Calculated properties

crystal & symmetry & system & theory & remark & result & observed \\
\hline
RbKBr2 & Fm-3m & - & r²SCAN & - & formation energy -2.04 eV per atom & - \\
Cd$_2$Be$_2$S$_3$Se & Amm2 & - & LDA & - & computed band gap 1.31 eV & - \\
stannite Cu$_2$HgGeS$_4$ & I-42m & +3.38% shear strain between [001] and [110] & AM05 & without LO-TO splitting & highest zone-center phonon 369 cm⁻¹ & - \\
Sc$_2$NbZn & P4/mmm & -3.6% biaxial strain in the (100) plane, other dimensions held & TPSS & - & density of states within about 0.2 eV of the Fermi level 0.854 states/eV per atom; mean Fermi velocity 3.096 10⁵ m/s & - \\
CdLu$_3$N & Pm-3m & - & PBEsol & - & density 10.90 g/cm³; mean distance to the nearest neighbour 2.507 Å; lattice constant a 4.630 Å; mean distance from the Lu site to its 2 nearest neighbours 2.315 Å & - \\
Ca$_2$SrCl$_6$ & P-62m & - & vdW-DF2 & - & electron effective mass 0.70 electron masses & - \\
K$_2$CdSiS$_3$Te & Cm & - & rev-vdW-DF2 & doubtful: it includes the strain energy of another functional's geometry & formation energy -0.88 eV per atom & - \\
InGa$_3$P$_3$As & R3m & - & r²SCAN & without LO-TO splitting & highest zone-center phonon 371 cm⁻¹ & - \\
dhcp Pd & - & +1.6% uniaxial strain along [11-20] & HSE06 & without LO-TO splitting & highest zone-center phonon 223 cm⁻¹ & - \\
MgZnPb$_2$Br$_8$ & C2/m & - & optB88-vdW & without LO-TO splitting & highest zone-center phonon 241 cm⁻¹ & - \\
BaC$_2$ & C2/c & - & PBEsol & - & mean electronic relative permittivity 3.755; long-wavelength refractive index (mean over directions) 1.938 & - \\
CeAgGe & P63mc & - & PET-OMat-S (machine-learned potential) & without LO-TO splitting & highest zone-center phonon 187 cm⁻¹ & - \\
TaSnSSe3 & P3m1 & - & RPA@r2SCAN & - & formation energy -0.54 eV per atom & - \\
Li$_2$PbGeTe$_4$ & I-42m & - & SOGGA11-X & - & computed band gap 2.70 eV & - \\
Mg2AuGaS4 & I-42m & - & r²SCAN & - & density 4.210 g/cm³; mean distance to the nearest neighbour 2.354 Å; lattice constant a 5.689 Å; lattice constant c 10.81 Å; mean distance from the Au site to its 4 nearest neighbours 2.538 Å & - \\
RbGaH$_4$ & F-43m & -0.5% biaxial strain in the (111) plane & PBEsol & without LO-TO splitting & highest zone-center phonon 1793 cm⁻¹ & - \\
Ta$_2$O$_5$ & Pmmn & - & r2SCAN+D3(BJ) & - & volume 13.7 Å³ per atom & Ta2O5 (Pmmm): volume = 12.73 Å³/atom (diffraction) \\
Ga$_3$AlN$_2$P$_2$ & P3m1 & +0.75% uniaxial strain along [11-20] & PET-OMat-S (machine-learned potential) & - & volume 16.1 Å³ per atom & - \\
YBiO$_2$I$_2$ & P4mm & - & rVV10 & - & volume 24.8 Å³ per atom & - \\
TaMoSi$_2$P$_2$ & P4mm & - & PBEsol & - & formation energy -0.58 eV per atom & - \\
diamond-cubic Ge & Fd-3m & at 1 GPa & r2SCAN+D3(BJ) & - & computed band gap 0.52 eV & - \\
SrBi$_2$ZrO$_6$ & R3 & at 4 GPa & MACE-MPA-0+D3(BJ) (machine-learned potential) & - & volume 15.3 Å³ per atom & - \\
Cu$_2$HgSnS$_2$Te$_2$ & Fmm2 & - & MS-PBEl & - & density of states within about 0.2 eV of the Fermi level 0.101 states/eV per atom & - \\
NbVPt2 & #123 & - & LDA & - & volume 14.6 Å³ per atom & - \\
ZrAl$_2$Ga & P4/mmm & - & TPSS & - & density of states within about 0.2 eV of the Fermi level 0.452 states/eV per atom; mean Fermi velocity 7.228 10⁵ m/s & - \\
Cs2KYCl6 & Fm-3m & - & PBEsol & - & lowest optical phonon at the zone centre (negative if imaginary) -45.87 cm⁻¹; mean electronic relative permittivity 2.664; long-wavelength refractive index (mean over directions) 1.632; birefringence (extraordinary less ordinary index) 0.000 & - \\
Pb3SnTe4 & R-3m & - & TASK & doubtful & electron effective mass 0.17 electron masses & - \\
Cs$_2$MoOBr$_5$ & I4mm & +3% biaxial strain in the (001) plane & HSE06 & - & volume 37.4 Å³ per atom & - \\
Zr$_2$As & P-62m & on the lattice of Ti2As & r²SCAN & - & mean distance to the nearest neighbour 2.593 Å; mean distance from the Zr site to its first shell of neighbours 2.855 Å & - \\
NaAg$_4$Br$_5$ & I4/mmm & +0.8% biaxial strain in the (001) plane & MACE-MPA-0 (machine-learned potential) & without LO-TO splitting & highest zone-center phonon 143 cm⁻¹ & - \\
Ba$_2$CrO$_4$ & I4/mmm & on the lattice of Ba2MoO4 & r²SCAN & - & density of states within about 0.2 eV of the Fermi level 0.532 states/eV per atom; spin polarisation near the Fermi level 100 %; largest spin moment on one atom 1.863 μB & - \\
SrPb$_2$O$_2$I$_2$ & C2/m & +3% biaxial strain in the (001) plane & optB88-vdW & without LO-TO splitting & highest zone-center phonon 382 cm⁻¹ & - \\